{"formula": "Ga2InP3", "sg": "Imm2", "case": "at a pressure of 8 GPa", "xc": "DFT (PBEsol)", "theoretical smallest valence-to-conduction band gap at the same k-point [eV]": 1.542}
{"formula": "ordered W0.75Mo0.25", "sg": "P2/m", "case": "under uniaxial strain of +0.75% in the [100] direction", "xc": "DFT (PBE)", "D(E) averaged from about 0.2 eV below to about 0.2 eV above EF [states/eV per atom]": 0.490}
{"formula": "BaSrTi2O6", "sg": "Cm", "xc": "HSE03", "theoretical E_gap [eV]": 3.25, "experimental value": "Ba0.5Sr0.5TiO3 (alloy, Pm-3m): optical gap 3.2 eV (film, spin-coated at 8000 rpm on Si, annealed at 850 C, Tauc plot from reflectance)"}
{"formula": "TiO2", "sg": "P3221", "case": "on the lattice of GeO2", "xc": "HSEsol", "theoretical smallest valence-to-conduction band gap at the same k-point [eV]": 5.278, "experimental value": "unstrained TiO2 (anatase, I41/amd): smallest direct gap 3.98 eV (experiment quoted from earlier work)"}
{"formula": "wurtzite zinc oxide", "sg": "P6_3mc", "case": "at a pressure of 5 GPa", "xc": "HSE06@PBE", "theoretical E_gap [eV]": 2.54, "experimental value": "ZnO (P63mc) at ambient pressure: band gap 3.28 eV (powder, 300 K, photoluminescence)"}
{"formula": "Ge2Au2Te5", "sg": "P-3m1", "case": "keeping the Ge2Ga2Te5 lattice", "xc": "DFT (PBE)", "remark": "doubtful", "D(E) averaged from about 0.2 eV below to about 0.2 eV above EF [states/eV per atom]": 0.491}
{"formula": "MoHfO4", "sg": "P2_1", "xc": "PET-OMat-S (machine-learned potential)", "GH [GPa]": 97.05, "VRH Young's modulus [GPa]": 253.1, "Voigt-Reuss-Hill Poisson ratio ν_VRH": 0.304, "polycrystalline P-wave velocity [km s⁻¹]": 6.505, "aggregate shear-wave velocity VS [km s⁻¹]": 3.452, "Debye temperature derived from elastic moduli [K]": 508.8}
{"formula": "ordered Cd1.5Mg0.5GeO3", "sg": "P4mm", "xc": "DFT-LDA", "remark": "doubtful: it includes the strain energy of another functional's geometry", "formation enthalpy [eV per atom]": -1.04}
{"formula": "WTa6C7", "sg": "C2/m", "xc": "r2SCAN meta-GGA", "D(E) averaged from about 0.4 eV below to about 0.4 eV above EF [states/eV per atom]": 0.333}
{"formula": "HfSiCSn", "sg": "P3m1", "xc": "rev-vdW-DF2", "mean atomic volume [Å³ per atom]": 17.7}
{"formula": "MnLiAs", "sg": "P4/nmm", "case": "(001) biaxial strain, ε = -0.5%", "xc": "DFT-LDA", "net spin moment [μ_B/atom]": 0.00}
{"formula": "InLiPCl", "sg": "R3m", "case": "at a pressure of 4 GPa", "xc": "CHGNet 0.3.0+D3(BJ) (machine-learned potential)", "remark": "without LO-TO splitting", "highest phonon wavenumber at q = 0 (without LO–TO splitting) [cm⁻¹]": 239}